DFT results

rhombohedral Ge1 S2 Sb2 Te2 (R3m, No. 160), nanosheet, 1-layer; DFT-LDA (remark: doubtful); conduction band minimum below the vacuum level 5.60 eV
hexagonal Mo1 Nb1 S2 Se2 (P-6m2, No. 187), vanadium-on-Mo substitution, on 1 of 4 sublattice sites; r²SCAN+rVV10 (remark: doubtful: the cells may differ in a second way, such as a distortion that only some of them made, so their differences needn't come from the stated change); D(E) averaged from about 0.4 eV below to about 0.4 eV above EF 0.535 states/eV per atom
cubic Cd1 Hg3 Te4 (P-43m, No. 215), As-on-Te substitution (As(Te)), 6.25% As doping; DFT (PBE); lattice parameter a 6.613 Å; average distance from the dopant site to its 4 nearest neighbors 2.625 Å; ΔV/V (per-atom volumes) -1.593 %
rock-salt InN (Fm-3m), (110) surface, 9.8 Å film; PET-MAD-S 1.6 (machine-learned potential); specific surface energy 1.80 J/m^2
LiAlC2O6 (R-3), N substituting for O, 1 in 24; DFT-LDA; total spin magnetic moment of the cell 1 Bohr magnetons; maximum atom-resolved spin moment 0.530 Bohr magnetons
orthorhombic C3 Ge3 Si4 Sn2 (Pmm2, No. 25); DFT (PBEsol); D(E) averaged from about 0.4 eV below to about 0.4 eV above EF 0.063 states/eV per atom
In3As2Sb (P3m1), neutral As-on-Sb antisite, 24-atom cell; DFT (PBEsol); average outward breathing displacement of the defect's nearest neighbours -0.121 Å; maximum host-atom displacement Δr_max 0.145 Å
GaAlP2 (P3m1), (11-20) surface, 9.7 Å film; DFT-LDA; conduction band minimum below the vacuum level 4.25 eV
cubic F12 K4 Mg1 Ni3 (Im-3m, No. 229); r2SCAN meta-GGA (remark: not the ground state); directionally averaged hole effective mass (harmonic mean) 1.217 m_e; maximum atom-resolved spin moment 1.790 Bohr magnetons; enthalpy of mixing ΔH_mix from the Pm-3m end members KNiF3 and KMgF3 -2.673 meV/atom
tetragonal Fe1 Li2 Te2 (P-4m2, No. 115); revPBE (remark: not the ground state); maximum atom-resolved spin moment 3.297 Bohr magnetons
wurtzite AlN (P63mc); LAK; calculated Eg (direct) 5.289 eV [experiment: band gap 6.2 eV (adamantine, 300 K)]
TiTaO4 (I-4m2), (100) surface, 7.9 Å film; DFT (PBEsol); D(E) averaged from about 0.2 eV below to about 0.2 eV above EF 0.448 states/eV per atom; degree of spin polarisation around EF 52.75 %; maximum atom-resolved spin moment 0.541 Bohr magnetons
cubic Be1 Co1 Ge1 Ni1 (F-43m, No. 216); MACE-MPA-0 (machine-learned potential); bulk modulus K 199 GPa
NaCl-type MgTe, (110) slab, 4.2 Å thick layer; PBEsol+D3(BJ); conduction band minimum below the vacuum level 3.45 eV
monoclinic C1 Ge6 Si8 Sn1 (Cm, No. 8); GFN1-xTB (tight binding); D(E) averaged from about 0.4 eV below to about 0.4 eV above EF 0.347 states/eV per atom; enthalpy of mixing ΔH_mix from the Pm end members Si4Ge3Sn and Si4Ge3C -17.66 meV/atom
graphite (C) (P63/mmc, No. 194); DFT-LDA; volume per atom 8.5 Å³ per atom [experiment: volume 8.82 Å³/atom (diffraction)]
2H-MoTe2 (P63/mmc, No. 194), nanosheet, 1-layer; DFT (PBE); conduction band minimum below the vacuum level 3.74 eV [experiment: MoTe2 (P63/mmc): electron affinity 4.14 eV (film, 5.6 nm, UPS valence edge combined with the Tauc gap)]
rhombohedral Ag1 Bi1 I1 P1 (R3m, No. 160), (11-20) slab, 4.1 Å thick layer; MACE-MPA-0 (machine-learned potential); specific surface energy 0.10 J/m^2
tetragonal In5 P3 Sb2 (I-4m2, No. 119), (100) slab, 8.7 Å thick layer; r2SCAN meta-GGA; conduction band minimum below the vacuum level 3.94 eV
CdI2-type HfSe2, nanosheet, 2L; PBE+D3(BJ); energy of cleavage 0.45 J/m^2
orthorhombic Mn1 O4 V1 (Cmmm, No. 65), (100) slab, 6.4 Å thick layer; SevenNet-l3i5 (machine-learned potential); specific surface energy 0.75 J/m^2
monoclinic Cd1 Mg6 O8 Zn1 (P2/m, No. 10); DFT (PBEsol); bulk modulus K 160 GPa
Na3Cl2Br (P-6m2), neutral Cu interstitial, 24-atom cell, from the pure elements; MACE-MPA-0 (machine-learned potential); formation energy 1.65 eV
BN (P-6m2), sheet, 2 layers; DFT-LDA; calculated Eg (direct) 4.307 eV [experiment: BN (hexagonal (layered), P63/mmc): smallest direct gap 6.42 eV (film, 300 K, photocurrent excitation spectroscopy)]